Calculated properties

Crystal  Symmetry  System  Functional  Result  measured
NiWMoAl  F-43m, no. 216  on the lattice of TiWMoAl  PBE  magnetization M 0.00 μB per atom  -
In  I4/mmm  -  r2SCAN  average volume per atom 26.3 A^3/atom  volume 25.49 Å³/atom (diffraction)